Calculated properties

WC-type MoN (space group P-6m2) by PBE+D2 → volume per atom 9.9 Å³ per atom; vs experimental value: MoN (P63mc): volume 10.01 Å³/atom (diffraction)
GaAlAs2 (space group Pmc21) by revPBE+D3 → volume per atom 23.3 Å³ per atom
rhombohedral CoPd (space group #166) by DFT-PBEsol (remark: not the ground state) → volume per atom 12.7 Å³ per atom
CsLiMoO4 (space group F-43m) by RPBE → volume per atom 23.4 Å³ per atom
L12 Ga₃Lu by DFT (r2SCAN) → volume per atom 18.1 Å³ per atom; vs experimental value: volume 18.11 Å³/atom (diffraction)
monoclinic ordered Hf₀.₆Zr₀.₄C (space group #12) by PET-OMat-S (machine-learned potential) → volume per atom 12.7 Å³ per atom
hexagonal Cd₄CuEu (space group #189) by PBE+U → volume per atom 23.3 Å³ per atom
rhombohedral Al₄AgNiRu₂ (space group #166) by DFT-PBE → volume per atom 13.8 Å³ per atom
monoclinic SnGe₃Se₃Te (space group #6) by rev-vdW-DF2 → volume per atom 25.9 Å³ per atom
trigonal ZrSi₃C₄ (space group #156) by GFN1-xTB (tight binding) → volume per atom 12.7 Å³ per atom
trigonal Sc₂YLaO₆ (space group #156) by MACE-MPA-0 (machine-learned potential) → volume per atom 13.3 Å³ per atom
tetragonal WHfO₅ (space group #107) by vdW-DF-cx → volume per atom 19.3 Å³ per atom
tetragonal GaLaSrO₄ (space group #107), (110) biaxial strain, ε = +1% by PET-OMat-S (machine-learned potential) → volume per atom 13.9 Å³ per atom
orthorhombic Pb₂GeSSe₂ (space group #71) by AM05 → volume per atom 26.2 Å³ per atom
wurtzite GaAs (space group P63mc) by PBEsol+D3(BJ) → volume per atom 22.4 Å³ per atom; vs experimental value: GaAs (F-43m): volume 22.59 Å³/atom (diffraction)
rhombohedral Al₂LuLaO₆ (space group #155) by DFT-PBE → volume per atom 10.7 Å³ per atom